Simulation summary

r²SCAN run on BaSrCa4P2As2 (I4mm) finished: hole effective mass (harmonic mean over directions) = 1.688 mₑ
r²SCAN run on HfRh (Pmma, No. 51) finished: cell volume per atom = 17 Å³/atom [observed: HfRh (Pm-3m): volume = 16.80 Å³/atom (diffraction)]
GGA-PBEsol run on Au3Cu (Pm-3m), -1% biaxial strain in the (110) plane finished: cell volume per atom = 16 Å³/atom [observed: unstrained Au3Cu (Pm-3m): volume = 15.58 Å³/atom (diffraction)]
HSE06 run on Zn3Cd5S8 (Pm, No. 6) finished: calculated energy band gap = 2.4 eV
GGA-PBEsol run on WSi (P213), +1.5% uniaxial strain along [111] finished: mean density of states in a window of roughly ±0.2 eV centred on EF = 0.586 states/eV per atom, E_strain = 3.441 meV/atom, stress along the uniaxial loading direction (positive for tension) = 5.176 GPa
PBEsol+SOC run on NdGeSi (Cmcm, No. 63) finished: mean density of states in a window of roughly ±0.2 eV centred on EF = 2.539 states/eV per atom, maximum local spin moment = 2.910 μB, max. abs. orbital moment on a single atom = 2.537 μB
optB88-vdW run on WInOBr4 (C2/m, No. 12), (100) in-plane biaxial strain of -4.5%, no out-of-plane cell relaxation finished: calculated energy band gap = 0.0 eV
GGA-PBEsol run on CaCuTe2 (P4/mmm, No. 123), lattice parameters set to CaAgTe2 values finished: mean density of states in a window of roughly ±0.2 eV centred on EF = 0.603 states/eV per atom, average Fermi velocity = 4.408 10⁵ m/s
PET-MAD-S 1.6 (machine-learned potential) run on Sr4Au3Sb (I4/mmm, No. 139) finished: GH = 23.78 GPa, VRH Young's modulus = 59.46 GPa, C11 = 68.24 GPa, C12 = 27.10 GPa, C13 = 22.42 GPa, C33 = 77.00 GPa
r²SCAN run on ZrPdAg (I4mm, No. 107) finished: cell volume per atom = 18 Å³/atom
GGA-PBEsol run on Cu4Zn5 (I4/mmm, No. 139), under biaxial strain of +1% in the (001) plane finished: mean density of states in a window of roughly ±0.2 eV centred on EF = 0.216 states/eV per atom, average in-plane normal stress (+ tensile, − compressive) = 0.692 GPa
MACE-MPA-0 (machine-learned potential) run on TiSiO4 (Cmmm) finished: B0 = 249 GPa
MS1 run on NiCu6Ge (P-6m2, No. 187) finished: calculated energy band gap = 0.0 eV
GGA-PBEsol run on Y2Al3Si2 (C2/m, No. 12), under biaxial strain of -1.2% in the (100) plane finished: calculated energy band gap = 0.0 eV
r²SCAN run on CuHf (Pm-3m, No. 221) (remark: without LO-TO splitting) finished: highest phonon wavenumber at q = 0 (without LO–TO splitting) = 153 cm^-1
PET-OMAD-S (machine-learned potential) run on CdTiO3 (Pnma), +0.8% uniaxial strain along [001] finished: E_strain = 0.507 meV/atom, stress along the uniaxial loading direction (positive for tension) = 1.855 GPa
GGA-PBEsol run on Ni2CuAl4 (C2/m, No. 12) finished: cell volume per atom = 13 Å³/atom
r2SCAN+D4 run on C7H3IN4 (P21), at 1.5 GPa (remark: doubtful) finished: effective mass of electrons = 4.51 mₑ
r2SCAN+D3(BJ) run on O2IF (Cc, No. 9) (remark: doubtful) finished: hole effective mass (harmonic mean over directions) = 2.364 mₑ
LDA run on CsGeF3 (R3c, No. 161) finished: hole effective mass (harmonic mean over directions) = 1.248 mₑ
WC run on MnAlSn (P4/nmm, No. 129), up-up-down-down magnetic structure finished: maximum local spin moment = 2.146 μB, energy difference ΔE with respect to the FM-initialised solution = 64.49 meV per Mn atom
mBEEF run on LiZrPdTl (P-43m, No. 215) finished: mean density of states in a window of roughly ±0.4 eV centred on EF = 0.306 states/eV per atom
PET-OMat-S (machine-learned potential) run on NbRuCoAl (F-43m) finished: B0 = 199 GPa
AK13 run on CS2 (P42/mnm, No. 136), at a pressure of 3 GPa finished: calculated minimum direct energy gap = 2.865 eV
MACE-MPA-0 (machine-learned potential) run on Sn5Ge3O8 (P4mm), P4mm order with 17% unlike pairs (remark: doubtful: it includes the strain energy of another functional's geometry) finished: E_rel (reference: P4mm ordering, 50% unlike pairs) = -1.675 meV/atom
GGA-PBEsol run on Ta5Mn2 (C2/m) finished: calculated energy band gap = 0.0 eV
r²SCAN run on NaNbO3 (P4mm, No. 99) finished: formation enthalpy = -2.8 eV per atom [observed: NaNbO3 (rhombic, Pbcm): formation enthalpy = -1325 kJ/mol (298 K)]
SevenNet-0 (machine-learned potential) run on MgZr3Ir2NiGa2 (Amm2, No. 38) finished: GH = 21.49 GPa, VRH Young's modulus = 60.83 GPa, isotropic Poisson ratio (VRH) = 0.415, longitudinal wave velocity of the polycrystalline aggregate = 3.997 km s⁻¹, vt (polycrystal) = 1.520 km s⁻¹, θD from elastic constants = 197.9 K
SCAN+rVV10 run on Co2Pt2PdNi (P4mm, No. 99) finished: mean density of states in a window of roughly ±0.2 eV centred on EF = 0.890 states/eV per atom, DOS spin polarization near EF = -65.92 %, maximum local spin moment = 2.154 μB
LDA run on Ga4PAsBiSb (Pm), on the lattice of In4PAsBiSb finished: calculated energy band gap = 0.0 eV
r²SCAN run on Sr2UCdO6 (Fm-3m, No. 225) finished: cell volume per atom = 16 Å³/atom
r²SCAN run on BiTiO3 (R-3c, No. 167) finished: mean density of states in a window of roughly ±0.2 eV centred on EF = 0.388 states/eV per atom